Calculated properties

According to SCAN, A15 niobium-three-tin (Pm-3n) (remark: doubtful: it includes the strain energy of another functional's geometry) has a formation energy of -0.3 eV/atom. When NbSn0.3333 (alloy, Pm-3n) is measured, the formation enthalpy is -21.59 kJ/mol (298 K, Knudsen effusion mass spectrometry at high temperature).